crystal & symmetry & case & method & remark & result & observed \\
\hline
ordered W0.75Mo0.25O3 & P4, tetragonal & under biaxial strain of -3% in the (001) plane, other dimensions fixed & PW91+U & doubtful & reciprocal of the direction-averaged inverse hole effective mass 1.368 mₑ & - \\
HfSi3O8 & C2/m & - & MACE-MPA-0 (machine-learned potential) & - & formation energy from the elements -2.91 eV atom⁻¹ & - \\
PbCdSSe & R3m, rhombohedral & - & r2SCAN+rVV10 & - & volume 24.4 Å^3/atom & - \\
CsCl-type IrAl & - & - & vdW-DF-cx & - & volume 13.5 Å^3/atom & - \\
gallium arsenide (GaAs) & - & ε_biax = -3% in the (001) plane & GGA-PBEsol & - & ΔE vs. the undeformed cell 16.23 meV/atom; half-trace of the in-plane stress tensor (compression negative) -3.857 GPa & - \\
zinc silicon nitride (ZnSiN2) & P3m1, trigonal & - & GGA-PBE & - & Debye temperature Θ_D from the average sound velocity 661.7 K & - \\
La2PbTiO6 & P4/mmm & - & MACE-MPA-0 (machine-learned potential) & without LO-TO splitting & highest optical phonon frequency at Γ 665 cm^-1 & - \\
cubic perovskite barium zirconate & - & optimized from Pm-3m input geometry & LDA & - & bulk modulus B_0 175 GPa & - \\
Fe4Co & Fmmm, orthorhombic & +4.5% shear deformation between [100] and [010] & PET-OMat-S (machine-learned potential) & - & ΔE vs. the undeformed cell 7.699 meV/atom; shear stress component 4.800 GPa & - \\
BaLaTi2O6 & Fm-3m, cubic & +3.38% shear deformation between [001] and [110] & PET-OMat-S (machine-learned potential) & - & ΔE vs. the undeformed cell 4.178 meV/atom; shear stress component 3.102 GPa & - \\
W3MoS4Se4 & P3m1, trigonal & ε_biax = -1% in the (0001) plane & PET-OMat-S+D3(BJ) (machine-learned potential) & - & volume 18.4 Å^3/atom & - \\
ordered Ta0.5Nb0.5N & Pmm2, orthorhombic & under 5 GPa pressure & PET-OMat-S (machine-learned potential) & - & volume 10.9 Å^3/atom & - \\
TaSbS5 & I4mm, tetragonal & - & GGA-PBE & - & formation energy from the elements -0.17 eV atom⁻¹ & - \\
KI & Pm-3m & +2.4% biaxial strain in the (110) plane & LDA & - & volume 36.4 Å^3/atom & unstrained KI (Fm-3m): volume = 43.78 Å³/atom (diffraction) \\
Hf2ZrTiN4 & Cmmm, orthorhombic & - & GGA-PBEsol & - & volume 11.0 Å^3/atom & - \\
RbNaS & P4/nmm, tetragonal & - & GGA-PBEsol & - & volume 27.2 Å^3/atom & volume = 27.78 Å³/atom (diffraction) \\
PbTiO3 & Pm-3m & on the lattice of PbZrO3 & GW (G0W0 from PBE) & - & calculated band-gap energy 2.56 eV & - \\
smithsonite (zinc carbonate) & - & ε_biax = +1.5% in the (10-10) plane & GGA-PBEsol & - & volume 9.5 Å^3/atom & unstrained ZnCO3 (R-3c): volume = 9.39 Å³/atom (diffraction) \\
NaTlF4 & R-3m, rhombohedral & - & GGA-PBEsol & - & volume 13.6 Å^3/atom & - \\
BiSbSeTe2 & R3m, rhombohedral & - & PBE+D3(BJ) & - & formation energy from the elements -0.25 eV atom⁻¹ & - \\
SnSi5C6 & R3 & +0.8% biaxial strain in the (0001) plane & MACE-MPA-0 (machine-learned potential) & - & volume 11.6 Å^3/atom & - \\
SrIn2Ag & P4/mmm, tetragonal & ε_[100] = +3%, uniaxial & r²SCAN & - & electronic density of states near the Fermi level (within about 0.2 eV) 0.359 states/eV per atom; mean magnitude of the group velocity on the Fermi surface 6.958 10⁵ m/s & - \\
GeSiO4 & P21/c & on the lattice of SnSiO4 & GGA-PBEsol & doubtful & reciprocal of the direction-averaged inverse hole effective mass 0.460 mₑ & - \\
ScGa4Al3N8 & Pm, monoclinic & ε_[100] = -3%, uniaxial & GGA-PBEsol & - & reciprocal of the direction-averaged inverse hole effective mass 0.683 mₑ; ΔE vs. the undeformed cell 8.232 meV/atom; uniaxial normal stress (compression negative) -7.532 GPa & - \\